Formula & Space group & Case & experiment & Theory & Remark & Result \\
\hline
Sn$_2$InSe$_4$(110) slab & I$\bar{4}$2d, #122 & 3.5 Å thick film & - & DFT-PBEsol & - & surface formation energy 0.43 J m⁻² \\
AlNiRuTi & F$\bar{4}$3m, #216 & - & - & hybrid DFT (HSE06) & - & density of states within about 0.4 eV of the Fermi energy 0.550 states/eV per atom \\
CuBS$_2$ & I$\bar{4}$2d, #122 & Au at the B position (AuB), 1/8 substitution & undoped CuBS2 (I-42d): band gap = 3.61 eV (powder, UV-Vis diffuse reflectance) & SCAN+rVV10 & doubtful: the moment doesn't fit the electron count, so bands are partly filled on this k-mesh & computed maximum gap around the Fermi energy 1.894 eV; computed gap between the highest occupied and lowest unoccupied levels 0.000 eV \\
AlZn$_8$Mg$_3$ & R3m, #160 & Ge at the Al position (GeAl), 1/4 substitution & - & r2SCAN+SOC & doubtful & density of states within about 0.4 eV of the Fermi energy 0.247 states/eV per atom \\
SrPd4Al8 & C2/m & Au substituting for Pd, 1 in 8 & - & hybrid DFT (HSE06) & - & density of states within about 0.4 eV of the Fermi energy 0.221 states/eV per atom \\
Ru$_2$Ca$_2$O$_7$ & I4$_1$/amd, #141 & Ta at the Ru position (TaRu), 1/8 substitution & - & DFT (r2SCAN) & - & cell parameter a 7.209 Å; unit-cell parameter c 10.21 Å; average bond length at the dopant site (6 nearest neighbors) 1.980 Å; volume change per atom 1.124 % \\
Au$_2$Sc$_3$Mg & P4/mmm, #123 & neutral Mg on the Sc site (MgSc) (14-fold site), cell size N$_{atoms}$ = 54 & - & rMS-RPBEl & - & density of states within about 0.4 eV of the Fermi energy 0.753 states/eV per atom \\
SnSi$_3$CGe$_3$ & Amm2, #38 & Bi at the Si position (BiSi) (4-fold site), 1/12 substitution & - & PET-OMAD-S (machine-learned potential) & - & substitutional energy -0.29 eV \\
PbTiO3 & P21/m & neutral Pb vacancy, 30-atom cell, from the pure elements & - & DFT (LDA) & doubtful: it includes the strain energy of another functional's geometry & defect formation energy 4.28 eV \\
Zr2Cu2GeSiP2 & P-4m2 & neutral Ge-on-Si antisite, 32-atom cell & - & r2SCAN+SOC & - & density of states within about 0.4 eV of the Fermi energy 0.148 states/eV per atom \\
B20 PtAl & P213 & Ta substituting for Pt, 1 in 32 & - & DFT (r2SCAN) & - & substitutional energy 3.45 eV \\
MoSi2-type AlAu$_2$(101) slab & - & 6.2 Å thick film & - & EAM (force field) & - & surface formation energy 1.08 J m⁻² \\
In$_2$Pd(100) slab & Fddd, #70 & 8.2 Å thick film & - & hybrid DFT (HSE06) & - & computed VBM–CBM gap 0.00 eV \\
ordered Zr$_{0.2}$Ti$_{0.8}$ & C2/m, #12 & - & - & DFT (LDA) & - & density of states within about 0.4 eV of the Fermi energy 1.617 states/eV per atom \\
double perovskite NbEuBa$_2$O$_6$ & I4/m, #87 & - & - & DFT (r2SCAN) & - & spin polarisation near the Fermi level 99.99 % \\
TiNbNi & Ima2 & (010) surface, 12.1 Å film & - & DFT (r2SCAN) & - & density of states within about 0.2 eV of the Fermi energy 1.080 states/eV per atom \\
RbTeS$_2$ & P1, #1 & - & - & DFT (r2SCAN) & - & direction-averaged optical dielectric constant 6.663; direction-averaged n(0) 2.581 \\
Pd$_2$P(111) slab & Fm$\bar{3}$m, #225 & 13.0 Å thick film & - & DFT-PBEsol & - & surface formation energy 0.91 J m⁻² \\
In$_2$Po$_5$ & - & Zn at the In position (ZnIn) in a sheet, 1/10 substitution & - & hybrid DFT (HSE06) & - & computed maximum gap around the Fermi energy 1.295 eV; maximum spin magnetic moment on a single atom 0.101 μ_B \\
ordered CdS$_{0.8}$Se$_{0.2}$(11$\bar{2}$0) slab & R$\bar{3}$m, #166 & 5.8 Å thick film & - & hybrid DFT (HSE06) & - & E$_{vac}$ − E$_F$ 5.14 eV \\
Ba3Tm2O5Cl2 & I4/mmm & Br substituting for Cl, 1 in 4 & - & TM & - & total magnetization of the cell 8 μ_B; maximum spin magnetic moment on a single atom 1.878 μ_B \\
CdGePAs(010) slab & Cc, #9 & 12.4 Å thick film & - & DFT-PBEsol & - & ionisation energy 5.17 eV \\
BAl$_4$PSb$_2$As$_2$ & Pm, #6 & - & - & MVS & - & m$_e$* 0.12 m0 \\
AlZn$_3$Sc$_2$(10$\bar{1}$0) slab & P6$_3$/mmc, #194 & 13.6 Å thick film & - & DFT (r2SCAN) & - & avg. NN distance r$_{NN}$ 2.700 Å; z$_{max}$ − z$_{min}$ of the slab's atomic positions 12.47 Å; minimum distance between any two atoms 2.464 Å \\
hexagonal Laves phase V$_2$Zr(10$\bar{1}$0) slab & - & 13.4 Å thick film & bulk V2Zr (Fd-3m): band gap = 0 eV (a metal, no gap) & hybrid DFT (HSE06) & - & computed VBM–CBM gap 0.00 eV \\
RbLi2AcBi2 & P-3m1 & (11-20) surface, 7.3 Å film & - & DFT (r2SCAN) & - & electron affinity (EA) 2.65 eV \\
AlMo$_4$Nb$_2$Ti & C2/m, #12 & - & - & DFT (r2SCAN) & - & V/N 16.1 Å^3/atom \\
GaFe$_6$(0001) slab & R$\bar{3}$m, #166 & 11.4 Å thick film & - & DFT-PBEsol & - & total magnetic moment per atom 1.99 μ_B/atom \\
HfTi2Ga2 & P4/mbm & Hg substituting for Ga, 25% Hg & - & HISS & - & density of states within about 0.4 eV of the Fermi energy 0.648 states/eV per atom \\
Pb3Zr2SnO9 & Cm & - & - & DFT (r2SCAN) & doubtful & reciprocal of the direction-averaged inverse hole effective mass 0.987 m0 \\
Au2Ag & I41/amd & neutral Au vacancy (next to 4 Ag and 8 Au), 24-atom cell & - & DFT-PBEsol & - & density of states within about 0.4 eV of the Fermi energy 0.313 states/eV per atom \\
Hf$_8$C$_3$N$_4$ & C2/m, #12 & - & - & rMS-RPBEl & - & density of states within about 0.4 eV of the Fermi energy 0.236 states/eV per atom \\